silver indium selenide AgIn₅Se₈ (P-42m); r2SCAN meta-GGA; Kurtz–Perry effective second-harmonic generation coefficient d_KP 42.5 pm/V; maximum second-order NLO coefficient d for co-polarized fundamental and SH waves 58.1 pm/V; Miller's ratio 0.167 pm/V
LiBa2AlS4 (P21/m), at 300 K; r2SCAN+rVV10; κ_lat 1.3 W m⁻¹ K⁻¹; lattice thermal conductivity κ_pure of isotopically pure material 1.4 W m⁻¹ K⁻¹; lattice thermal conductivity of a polycrystal with 100 nm grains 1.0 W m⁻¹ K⁻¹; lattice thermal diffusivity 0.89 mm²/s; heat capacity at constant volume (C_v) 1.51 MJ/(m³ K); heat-capacity-weighted anharmonic linewidth-to-frequency ratio in percent 4.2
defect chalcopyrite magnesium gallium selenide; HSE06 hybrid DFT; ε_inf 5.75; n 2.40; optical birefringence 0.057; below-bandgap Fresnel reflectance 0.169; optical polarizability 25.7 Å³ per formula unit; vs expt.: size of the birefringence 0.048 (at 546 nm, polarizing microscope with Berek compensator)
CuMoO4-III (P-1); r2SCAN meta-GGA; maximum phonon frequency 926 cm^-1; maximum longitudinal phonon frequency at the Gamma point 926 cm^-1; phonon band centre 383 cm^-1; Θ_D from the first moment of the phonon DOS 734 K; widest phononic band gap 8 cm^-1; vibrational energy at 0 K 71.2 meV per atom
strontium magnesium rhodium oxide Sr₂MgRhO₆ (I4/m), 300 K; r2SCAN meta-GGA; median heat-carrier MFP 2.4 nm; median velocity of the phonons responsible for heat conduction 2.6 km/s; median lifetime of heat-carrying phonons 1.3 ps
AuI (P42/ncm), electrons; HSE06 + SOC; absolute Seebeck coefficient S(T = 300 K) at doping level N = 1e+18 cm⁻³ -573 uV/K; absolute Seebeck coefficient S(T = 300 K) at doping level N = 1e+19 cm⁻³ -376 uV/K; absolute Seebeck coefficient S(T = 300 K) at doping level N = 1e+20 cm⁻³ -190 uV/K; absolute Seebeck coefficient S(T = 300 K) at doping level N = 1e+21 cm⁻³ -60 uV/K
PdPS (Pbcn); r2SCAN+rVV10; P–S nearest-neighbor distance 2.12 Å; Pd–P nearest-neighbor distance 2.29 Å
ZnCl₂ (zinc(II) chloride) (P4₂/nmc); HSE06 hybrid DFT; ε_inf 2.95; n 1.72; optical birefringence 0.058; below-bandgap Fresnel reflectance 0.070; optical polarizability 6.65 Å³ per formula unit; vs expt.: ZnCl2 (phase not stated): refractive index 1.681 (at 589 nm)